DFT results

Cs4SrCaMg2Bi4 (Fmm2, orthorhombic) was studied in GGA-PBEsol, where its V/N equals 41.5 Å3/atom.
Within r2SCAN meta-GGA, LiLa2AuO2Te2 (P-4m2, tetragonal) is found to have a V/N of 21.7 Å3/atom.
Within BLYP, In4AlP4Sb (Imm2, orthorhombic) is found to have a V/N of 28.4 Å3/atom.
Within GGA-PBEsol, hexagonal gadolinia (+0.8% biaxial strain in the (11-20) plane) is found to have a V/N of 14.0 Å3/atom. Experiment gives unstrained Gd2O3 (Ia-3) a volume of 15.70 Å³/atom (diffraction).
Within r2SCAN+rVV10, H2Ca2O3 (P-3m1) (+1.6% uniaxial strain along [11-20]) is found to have a V/N of 11.9 Å3/atom.
Within PET-OMat-S (machine-learned potential), FePd6Sb (P4/mmm, tetragonal) is found to have a V/N of 15.7 Å3/atom.
B1 rubidium fluoride (+1% uniaxial strain along [110]) was studied in GGA-PBEsol, where its V/N equals 22.1 Å3/atom. In experiments on unstrained RbF (Fm-3m), the volume is 22.43 Å³/atom (diffraction).
Within GGA-PBEsol, Ba5YC6 (C2/m, monoclinic) is found to have a V/N of 22.2 Å3/atom.
Hf4ZrSe8Te2 (P3m1, trigonal) was studied in rev-vdW-DF2, where its V/N equals 26.0 Å3/atom.
Within AM05, In3P2As (I-4m2) is found to have a V/N of 26.4 Å3/atom.
Within MS0, FeGe2 (P4/mmm) (spins alternating (100) planes) is found to have a V/N of 14.4 Å3/atom.
NaLu2NbO6 (R3, rhombohedral) (R3 order with 100% unlike pairs) was studied in GGA-PBEsol, where its V/N equals 13.1 Å3/atom.
Within GGA-PBEsol, Pt4Fe4Ga (I4/mmm, tetragonal) is found to have a V/N of 13.4 Å3/atom.
manganese monoboride (Cmcm, orthorhombic) (+2% biaxial strain in the (001) plane) was studied in GGA-PBEsol, where its V/N equals 8.3 Å3/atom. In the lab, unstrained MnB (Pnma) shows a volume of 8.59 Å³/atom (300 K, diffraction).
Within r2SCAN+rVV10+SOC, C14H16As2S6 (P-1, triclinic) (at 4 GPa) is found to have a V/N of 9.9 Å3/atom.
NiCo (Pmma) (at 9 GPa) was studied in MACE-MPA-0 (machine-learned potential), where its V/N equals 10.5 Å3/atom.
GeTe3 (P4/mmm, tetragonal) was studied in DFT-LDA, where its V/N equals 28.1 Å3/atom.
C5H6N2O5 (P-1, triclinic) was studied in r2SCAN+D3(BJ), where its V/N equals 9.0 Å3/atom. In experiments on it, the volume is 9.51 Å³/atom (298 K, diffraction).
C10H6Te2 (P-1, triclinic) (at 0.5 GPa) was studied in r2SCAN+D3(BJ)-ATM, where its V/N equals 12.2 Å3/atom. As measured, C10H6Te2 (P-1) at ambient pressure has a volume of 13.11 Å³/atom (298 K, diffraction).
C3H3IN2O3 (P21/m) was studied in HSE06+D3, where its V/N equals 13.4 Å3/atom.
Within r2SCAN meta-GGA, Ir3Fe3Ni (Cmcm) (remark: doubtful) is found to have a V/N of 12.8 Å3/atom.
Ca2Cr2N3 (C2/m, monoclinic) was studied in GGA-PBEsol, where its V/N equals 12.4 Å3/atom.
2H-aluminum phosphide was studied in GGA-PBEsol, where its V/N equals 20.4 Å3/atom.
AuCuIn2Se2Te2 (C2, monoclinic) was studied in DFT-LDA, where its V/N equals 28.1 Å3/atom.